| crystal | space group | case | functional | remark | result | lab value |
|---|---|---|---|---|---|---|
| PdAu2In | P4/mmm, No. 123 | neutral Pd vacancy defect, 32-atom cell | DFT-LDA | - | average DOS within approximately ±0.4 eV of the Fermi level 0.383 states/eV per atom | - |
| Ti2TaNbC4 | R-3m, No. 166 | neutral Ti-on-Ta antisite defect, 32-atom cell, from the pure elements | BEEF-vdW | doubtful: it includes the strain energy of another functional's geometry | formation energy E_f -0.51 eV | - |
| HfZr2PtAu2Al3 | Amm2, No. 38 | Cu-on-Au substitution, 1 in 8 | DFT (PBEsol) | - | average DOS within approximately ±0.4 eV of the Fermi level 0.442 states/eV per atom | - |
| Ni8ZnSi2 | Immm, No. 71 | (001)-oriented surface, 15.8 Å film | HSE06 hybrid DFT | doubtful: it includes the strain energy of another functional's geometry | surface energy per unit area 2.35 J/m² | - |
| LaY4Se5 | R-3m, No. 166 | (11-20)-oriented surface, 8.1 Å film | PET-OMAD-S (machine-learned potential) | - | surface energy per unit area 0.85 J/m² | - |
| palmierite-type Sr3V2O8 | - | Sn-on-vanadium substitution, 25% Sn | DFT (PBEsol) | - | computed widest band gap in the vicinity of the Fermi level 3.219 eV | undoped Sr3V2O8 (R-3m): band gap = 3.45 eV (powder, 295 K, UV-visible diffuse reflectance) |
| SrZn2Al2 | I4/mmm | (100) surface, 6.3 Å film | TM | - | work function Φ 3.56 eV | - |
| 2H-WTe2 | - | - | r2SCAN+rVV10 | - | cell volume per atom 25.8 Å3/atom | - |
| Hg2SSe | I-42d, No. 122 | (110)-oriented surface, 12.7 Å film | HSE06 hybrid DFT | - | ionization energy 5.89 eV | - |
| Fe4Rh5Cu | P4/mmm, No. 123 | (101)-oriented surface, 8.8 Å film | HSE06 hybrid DFT | - | computed band gap E_g 0.00 eV | - |
| MgAuP | P3m1, No. 156 | - | HSE06 hybrid DFT | - | computed band gap E_g 0.00 eV | - |
| Mn3Fe3Co2Ni4 | P4mm, No. 99 | Pt-on-Co substitution (next to 4 Co, 4 Fe and 4 Mn), 25% Pt | DFT (PBEsol) | - | average DOS within approximately ±0.4 eV of the Fermi level 1.195 states/eV per atom; spin polarization near the Fermi level 13.33 %; total spin moment m_s of the cell 25.14 μ_B; max. atomic spin moment m_s 2.549 μ_B | - |